Calculated properties

Formula; Symmetry; Case; Theory; Remark; Result; lab value
rhombohedral LaSc3O6; #146; -; HSEsol; -; "calculated width of the largest electronic gap close to EF 5.978 eV; calculated E_gap (HOMO-LUMO) 5.978 eV"; -
monoclinic Li5AlS4; #11; Mg_{Al}, 1-in-4 replacement; r2SCAN+D3(BJ)-ATM; -; "calculated width of the largest electronic gap close to EF 4.183 eV; calculated E_gap (HOMO-LUMO) 0.000 eV"; -
monoclinic Ga4Al4AsSb7; #8; Sn_{Al} (site 4 of 4), 1-in-12 replacement; HSE06; -; "calculated width of the largest electronic gap close to EF 0.827 eV; calculated E_gap (HOMO-LUMO) 0.000 eV"; -
MoBr3; Pmmn; neutral Cu interstitial, 32-atom cell; rVV10; -; "calculated width of the largest electronic gap close to EF 0.975 eV; calculated E_gap (HOMO-LUMO) 0.000 eV"; -
Ag2HgGeS4; I-42m; O substituting for S, 1 in 16; r2SCAN; -; "calculated width of the largest electronic gap close to EF 0.489 eV; calculated E_gap (HOMO-LUMO) 0.489 eV"; -
beta-selenium dioxide; -; -; DD-r2SCANH; -; "calculated width of the largest electronic gap close to EF 6.243 eV; calculated E_gap (HOMO-LUMO) 6.243 eV"; -
tetragonal Y2GeMoO8; #82; Si_{Ge}, 1-in-4 replacement; PBEsol; -; "calculated width of the largest electronic gap close to EF 2.338 eV; calculated E_gap (HOMO-LUMO) 2.338 eV"; -
ZrPtSSe3; -; sheet; HSE06; -; "calculated width of the largest electronic gap close to EF 1.383 eV; calculated E_gap (HOMO-LUMO) 1.383 eV"; -
triclinic Cd2SSe; #2; P_{Se} (site 2 of 2), 1-in-9 replacement; r2SCAN; -; "calculated width of the largest electronic gap close to EF 0.477 eV; calculated E_gap (HOMO-LUMO) 0.000 eV"; -
BeCdSSe; P3m1; neutral Cd vacancy, 36-atom cell; HSE06; doubtful: the k-mesh, or the interpolation on it, may be too coarse; calculated width of the largest electronic gap close to EF 1.961 eV; -
chalcopyrite copper indium sulfide; #122; P_{In}, 1-in-8 replacement; HSE06; -; "calculated width of the largest electronic gap close to EF 1.098 eV; calculated E_gap (HOMO-LUMO) 1.098 eV"; undoped CuInS2 (tetragonal, I-42d): band gap = 1.5 eV (direct)
MgLa2GeO6; R-3; Nb substituting for Ge, 1 in 4; RS-DDH; -; "calculated width of the largest electronic gap close to EF 3.458 eV; calculated E_gap (HOMO-LUMO) 2.604 eV; total spin moment per cell 1 Bohr magnetons; largest atomic spin magnetic moment 0.488 Bohr magnetons"; -
tetragonal SrAcO2I; #107; -; LDA; -; "calculated width of the largest electronic gap close to EF 2.909 eV; calculated E_gap (HOMO-LUMO) 2.909 eV"; -
ferroelectric lithium niobate; #161; Re_{Li}, 1-in-14 replacement; HSE12s; -; "calculated width of the largest electronic gap close to EF 2.537 eV; calculated E_gap (HOMO-LUMO) 2.208 eV"; undoped LiNbO3 (R3c): band gap = 4.0 eV (approximate value)
orthorhombic Mg3HgS4; #65; S_{Hg}^{0}, 32 atoms per supercell; SCAN0; -; "calculated width of the largest electronic gap close to EF 1.926 eV; calculated E_gap (HOMO-LUMO) 1.926 eV"; -
trigonal Mg3Hg2ZnTe6; #156; Se_{Te} (next to 4 Hg), 1-in-18 replacement; LAK; -; "calculated width of the largest electronic gap close to EF 0.596 eV; calculated E_gap (HOMO-LUMO) 0.596 eV"; -
orthorhombic KAuSe; #63; -; HSE06; -; "calculated width of the largest electronic gap close to EF 2.789 eV; calculated E_gap (HOMO-LUMO) 2.789 eV"; -
orthorhombic Mg2PN3; #36; Be_{Mg}, 1-in-16 replacement; HISS; -; "calculated width of the largest electronic gap close to EF 6.107 eV; calculated E_gap (HOMO-LUMO) 6.107 eV"; undoped Mg2PN3 (Cmc21): band gap = 5.3 eV (powder, N K-edge X-ray emission and absorption spectroscopy)
orthorhombic perovskite lanthanum gallate; -; Ca_{La}, 1-in-8 replacement; HSE06; -; "calculated width of the largest electronic gap close to EF 5.171 eV; calculated E_gap (HOMO-LUMO) 0.000 eV; total spin moment per cell 1 Bohr magnetons; largest atomic spin magnetic moment 0.073 Bohr magnetons"; undoped LaGaO3 (orthorhombic perovskite, Pnma): band gap = 4.4 eV
monoclinic ScSb3Se3Te3; #8; Bi_{Sb} (site 2 of 3), 1-in-9 replacement; HSE06+D3(BJ); -; "calculated width of the largest electronic gap close to EF 0.483 eV; calculated E_gap (HOMO-LUMO) 0.483 eV"; -
tetragonal In6GaAs7; #119; -; HSE06; -; "calculated width of the largest electronic gap close to EF 0.422 eV; calculated E_gap (HOMO-LUMO) 0.422 eV"; -
GeBi4Te7; P-3m1; Pt substituting for Bi (site 2 of 2), 1 in 12; PBEsol; doubtful: the moment doesn't fit the electron count, so bands are partly filled on this k-mesh; "calculated width of the largest electronic gap close to EF 0.219 eV; calculated E_gap (HOMO-LUMO) 0.000 eV"; undoped GeBi4Te7 (P-3m1): band gap = 0.22 eV (0 K)
monoclinic RbIn5S8; #12; -; DD-r2SCANH; -; "calculated width of the largest electronic gap close to EF 2.705 eV; calculated E_gap (HOMO-LUMO) 2.705 eV"; -
β-Y2Si2O7; C2/m; Re substituting for Si, 1 in 6; HISS; doubtful; calculated width of the largest electronic gap close to EF 3.124 eV; -
monoclinic In3GaAl3N7; #8; Y_{In} (site 1 of 3), 1-in-6 replacement; r2SCAN+rVV10; -; "calculated width of the largest electronic gap close to EF 1.554 eV; calculated E_gap (HOMO-LUMO) 1.554 eV"; -
cubic cobalt phosphosulfide; #198; As_{S}, 1-in-8 replacement; HSE06; -; "calculated width of the largest electronic gap close to EF 1.677 eV; calculated E_gap (HOMO-LUMO) 0.000 eV"; undoped CoPS (pyrite-type derivative, tetragonal): band gap = 0.4 eV (298 K)
Ge2Si7C; Imm2; -; HSE06; -; "calculated width of the largest electronic gap close to EF 0.389 eV; calculated E_gap (HOMO-LUMO) 0.389 eV"; -
rhombohedral In4Ga2AlP7; #160; V_{P}^{0} (site 3 of 7), 42 atoms per supercell; HSE06; doubtful; "calculated width of the largest electronic gap close to EF 0.731 eV; total spin moment per cell 1 Bohr magnetons"; -
Zr2Se3Te; -; freestanding sheet; HSE06; -; "calculated width of the largest electronic gap close to EF 0.864 eV; calculated E_gap (HOMO-LUMO) 0.864 eV"; -
Ag3PSe4; Pmn21; Mg substituting for Ag (site 2 of 2), 1 in 12; HSE06; -; "calculated width of the largest electronic gap close to EF 1.185 eV; calculated E_gap (HOMO-LUMO) 0.000 eV"; -
monoclinic Pb5CdS6; #12; Bi_{Pb} (site 3 of 3), 1-in-15 replacement; PBEsol; -; "calculated width of the largest electronic gap close to EF 0.621 eV; calculated E_gap (HOMO-LUMO) 0.000 eV"; -
rhombohedral SrLa2ZrO6; #146; V_{La}^{0} (site 1 of 2), 70 atoms per supercell; r2SCAN+D3(BJ); -; "calculated width of the largest electronic gap close to EF 3.448 eV; calculated E_gap (HOMO-LUMO) 1.204 eV"; -